Calculated properties

As2Se3 (C2/m) by PBE+D3(BJ) -> calculated Eg^dir 0.626 eV [measured: As2Se3 (phase not stated): smallest direct gap = 2.0 eV (single crystal, 300 K, optical absorption)]
Zr2Se3S3, nanosheet by PBE -> calculated Eg^dir 0.425 eV
Al5PAs3Sb (Cm) by PBE+D3(BJ) -> calculated Eg^dir 1.218 eV
LaNbO4 (P-4m2), at 12 GPa by PBEsol -> calculated Eg^dir 1.732 eV [measured: LaNbO4 (monoclinic fergusonite, C2/c) at ambient pressure: band gap = 4.35 eV (powder, UV-vis diffuse reflectance)]
GaAl2PAs2 (P3m1), +1.5% biaxial strain in the (0001) plane by GW (G₀W₀@PBE) -> calculated Eg^dir 1.504 eV
In4Al4P4Sb3As (R3m), +1% biaxial strain in the (0001) plane, other dimensions held by HSE06@PBE -> calculated Eg^dir 0.699 eV
ZrSSe, sheet, +2% biaxial strain in its plane by HSE06 -> calculated Eg^dir 2.110 eV
Bi2Te3 (R-3m) by HSE06 -> calculated Eg^dir 0.565 eV [measured: smallest direct gap = 0.18 eV]
CaPbZrTiO6 (Pm), +3% biaxial strain in the (010) plane by optB88-vdW+U -> calculated Eg^dir 3.413 eV
3R-MoSSe (R3m) by GW (G₀W₀@PBE) -> calculated Eg^dir 2.150 eV
HfZrO4 (P-4m2), +2.4% biaxial strain in the (001) plane by PW91 -> calculated Eg^dir 3.885 eV
HgTe (P3221) by rVV10 -> calculated Eg^dir 0.566 eV [measured: HgTe (zincblende, F-43m): band gap = 0.0 eV (298 K, zero-gap, direct)]
YSc2InN4 (I-4m2), +1.5% biaxial strain in the (001) plane by GW (G₀W₀@PBE) -> calculated Eg^dir 1.559 eV
Pb4S2SeTe (P2/m), -1.5% biaxial strain in the (001) plane by rVV10 (remark: doubtful: the gap is so narrow that the bands may be crossed or inverted) -> calculated Eg^dir 0.149 eV
AlVO4 (I-4m2), -0.5% biaxial strain in the (100) plane by TASK -> calculated Eg^dir 1.189 eV
Zr4SSe7, nanosheet by WC -> calculated Eg^dir 0.515 eV
BN (P63/mmc) by PBEsol -> calculated Eg^dir 5.276 eV [measured: BN (hexagonal (h-BN), P63/mmc): smallest direct gap = 6.45 eV (film, doped, 300 K, photocurrent excitation spectroscopy)]
HfZrSn2S8 (C2/m), +1% uniaxial strain along [010], other dimensions held by HSE06@PBE -> calculated Eg^dir 1.127 eV
SnPtS3Se (P3m1) by GW (G₀W₀@PBE) -> calculated Eg^dir 1.975 eV
SnSi2 (Imm2) by PBE -> calculated Eg^dir 0.677 eV
SnGe3Si2N8 (Pm), -1% uniaxial strain along [100] by HSE06@PBE -> calculated Eg^dir 3.614 eV
zinc-blende GaN by LDA -> calculated Eg^dir 1.816 eV [measured: band gap = 3.28 eV (zincblende, 0 K)]
Zn4SSe2Te (Pm) by HSEsol -> calculated Eg^dir 1.906 eV
SnPtS4 (P-3m1), -1% biaxial strain in the (0001) plane by HSE06 -> calculated Eg^dir 2.178 eV